When Ba3ZrHf2O9 [No. 123] is calculated with MACE-MPA-0 (machine-learned potential), the shear modulus (Hill average) is 92.83 GPa, the Young's modulus (Hill average) is 232.4 GPa, the elastic constant C11 is 296.4 GPa, the elastic constant C12 is 86.30 GPa, the elastic constant C13 is 85.83 GPa and the elastic constant C33 is 295.8 GPa.
When ordered MoS1.25Se0.75 [No. 8] is calculated with PBE+D3(BJ), the hole mass (harmonic mean over directions) is 0.787 m_e.
When Fe3CoNi8 [No. 10] is calculated with r2SCAN meta-GGA (remark: doubtful: it includes the strain energy of another functional's geometry), the formation energy is -0.1 eV/atom.
When InGeSbTe4 [No. 119] is calculated with DFT-LDA, the density of states within about 0.2 eV of the Fermi level is 0.418 states/eV per atom.
When Mg2GeSiO6 [R3] is calculated with PBE+U, the volume is 10 Å³/atom.
We ran DFT-LDA on Ni4SiPd3 [No. 6] (FM) and found that its density of states within about 0.2 eV of the Fermi level is 1.301 states/eV per atom, its spin polarisation near the Fermi level is -3.67 % and its largest spin moment on one atom is 0.029 μB.
We ran DFT (PBE) on BiRuO3 [No. 161] and found that its density of states within about 0.2 eV of the Fermi level is 0.618 states/eV per atom.
When HfZrS2Se2 [No. 156] (biaxial ε∥ = -1.2%, (0001) plane) is calculated with PBE+D3(BJ) (remark: doubtful: the gap is so narrow that the bands may be inverted), the mean electron effective mass is 0.43 m_e.
We ran PET-OMat-S+D3(BJ) (machine-learned potential) on HfGe5N8 [No. 166] and found that its elastic constant C44 is 134.8 GPa.
We ran DFT (PBE) on PbSi3CGe3 [No. 160] and found that its calculated band gap is 0.0 eV.
We ran DFT-LDA on FeNiB2 [Amm2] (-0.5% biaxial strain in the (001) plane) and found that its density of states within about 0.2 eV of the Fermi level is 0.440 states/eV per atom, its mean Fermi velocity is 3.151 10⁵ m/s, its spin polarisation near the Fermi level is 5.72 % and its largest spin moment on one atom is 1.063 μB.
We ran DFT-LDA on FeNiP2I2 [No. 6] (pressure: 6 GPa) and found that its volume is 17 Å³/atom.
We ran DFT (PBE) on ordered Sn0.125Si0.875C [No. 8] and found that its shortest distance from Si to its first shell of neighbours is 1.827 Å and its longest distance from Si to its first shell of neighbours is 1.972 Å.
We ran AM05 on CTiO4 [F-43m] and found that its shear modulus (Hill average) is 35.31 GPa, its Young's modulus (Hill average) is 97.60 GPa, its elastic constant C11 is 168.8 GPa, its elastic constant C12 is 122.9 GPa and its elastic constant C44 is 47.13 GPa.
We ran DFT (PBEsol) on ordered Nb0.5Ta0.5 [No. 65] and found that its density of states within about 0.2 eV of the Fermi level is 1.381 states/eV per atom and its mean Fermi velocity is 5.451 10⁵ m/s.
When fluorite-type strontium chloride [No. 225] is calculated with PBE0@PBE, the calculated smallest direct gap is 7.625 eV. As measured, SrCl2 (Fm-3m) has a band gap of 7.5 eV (Cl K and L2).
We ran DFT-LDA on a sheet of BiSbTe3 (+0.5% biaxial strain in its plane) and found that its electron affinity is 4.6 eV.
We ran LAK on ordered AlAs0.2Sb0.8 [No. 123] (remark: doubtful) and found that its density of states within about 0.2 eV of the Fermi level is 0.411 states/eV per atom.
When In2ScAlN4 [No. 156] (at the lattice parameters of In2GaAlN4) is calculated with vdW-DF-cx, the calculated smallest direct gap is 0.968 eV.
We ran MACE-MPA-0 (machine-learned potential) on B5NP2As2 [R3m] and found that its elastic constant C11 is 207.6 GPa, its elastic constant C12 is 231.2 GPa, its elastic constant C13 is 105.9 GPa, its elastic constant C33 is 370.8 GPa and its elastic constant C44 is 71.46 GPa.
We ran PBE0 on Na6LiCuS4 [C2/m] and found that its calculated band gap is 4.1 eV.
When HgCdSSe [Pmm2] is calculated with DFT (PBEsol), the formation energy is -0.4 eV/atom.
When antimony telluride (Sb2Te3) [No. 166] (+1.5% [11-20] uniaxial strain, lateral dimensions fixed) is calculated with PBE+D3(BJ) (remark: without LO-TO splitting), the highest zone-center phonon frequency is 165 cm-1. In the lab, unstrained Sb2Te3 (rhombohedral, R-3m) shows a highest zone-centre phonon of 165 cm⁻¹ (Raman spectroscopy).
We ran DFT (PBE) on cryolite-type Na3ScCl6 (biaxial ε∥ = -0.8%, (001) plane) (remark: without LO-TO splitting) and found that its highest zone-center phonon frequency is 308 cm-1.
We ran PET-OMAD-S (machine-learned potential) on InB4Sb5 [No. 160] (remark: without LO-TO splitting) and found that its highest zone-center phonon frequency is 610 cm-1.
When Ag2Li3F5 [No. 139] (pressure: 6 GPa) is calculated with DFT (PBEsol) (remark: doubtful), the density of states within about 0.2 eV of the Fermi level is 0.223 states/eV per atom.
When Na3Sb [Pmm2] is calculated with DFT (PBEsol) (remark: doubtful), the density of states within about 0.2 eV of the Fermi level is 0.222 states/eV per atom and the mean Fermi velocity is 6.706 10⁵ m/s.
When BaZnF4 [Cmc21] is calculated with DFT (PBEsol), the mean electron effective mass is 0.52 m_e.
When RuNi2Ge6 [No. 164] is calculated with DFT-LDA (remark: doubtful), the density of states within about 0.2 eV of the Fermi level is 0.420 states/eV per atom.
We ran MACE-MPA-0 (machine-learned potential) on YSc4In3N8 [Pm] (-1% biaxial strain in the (001) plane) and found that its volume is 12 Å³/atom.
When NaAlTe2 [No. 140] (+4.5% [100] uniaxial strain, lateral dimensions fixed) is calculated with PBE+D4, the calculated band gap is 1.3 eV.
We ran DFT (PBEsol) on Zr2PtNiSi4 [No. 6] and found that its volume is 15 Å³/atom.